Computed values

[PW91] Mg3PbF8 (space group Cmmm, No. 65): calculated lowest direct band-gap energy E_dir = 3.825 eV
[GGA-PBE] WMoN2 (space group P3m1, No. 156), +1.5% [0001] uniaxial strain: volume per atom = 11.9 Å³/atom
[r²SCAN] AgPt3Au2 (space group C2, No. 5), +1.6% (001) biaxial strain: volume per atom = 16.5 Å³/atom
[GGA-PBE] Cu2Al3 (space group P-3m1, No. 164), +0.8% (0001) biaxial strain: ε_zz (z normal to the (0001) plane) = -0.316 %
[SevenNet-0 (machine-learned potential)] La3Ir4Fe4B6 (space group Fmm2) (remark: without LO-TO splitting): highest Γ-point phonon frequency = 598 cm⁻¹
[AM05] hafnium titanate (space group Pmc2_1, No. 26), +0.75% (100) biaxial strain: hole effective mass (harmonic mean over directions) = 3.402 m_e
[HSE06+D3(BJ)] B3Sb2As (space group Imm2), +1.5% biaxial strain in the (001) plane: calculated lowest direct band-gap energy E_dir = 1.890 eV
[GGA-PBE] YTaO4 (space group P-4m2) (remark: doubtful: it includes the strain energy of another functional's geometry): E_f = -3.01 eV/atom [experiment: YTaO4 (M' monoclinic, P2/c): formation enthalpy = -3.571 eV/atom (powder, 298 K, oxide melt solution calorimetry with literature oxide enthalpies)]
[GGA-PBE] Ni2Cu13Sb12 (space group C2, No. 5): magnetic moment per atom = 0.00 μB per atom
[MACE-MPA-0 (machine-learned potential)] KBa2Bi3O9 (space group P-3m1, No. 164): E_f = -1.76 eV/atom
[r²SCAN+D3(BJ)] MgSnP2 (space group R3m, No. 160) (remark: doubtful: it includes the strain energy of another functional's geometry): E_f = -0.34 eV/atom
[HSE06@PBE] YInSi2O7 (space group C2): calculated band gap = 5.23 eV
[r²SCAN] Zn4S2SeTe (space group P3m1), P3m1 order with 30% unlike pairs (remark: doubtful: it includes the strain energy of another functional's geometry): relative energy vs. the P3m1 ordering with 20% heteroatomic pairs = 0.138 meV/atom
[GGA-PBE] Ge3Si3N8 (space group C2, No. 5), +2.4% (010) biaxial strain: electron effective mass = 0.32 m_e
[GGA-PBEsol] zirconium(IV) sulfide, sheet, cell parameters taken from ZrSe2: average nearest-neighbor distance = 2.604 Å, thickness d from the bottommost to the topmost atom = 3.073 Å, average distance from the S site to its 3 nearest neighbors = 2.604 Å
[GGA-PBEsol] BAl2P2As (space group Imm2): E_f = -0.24 eV/atom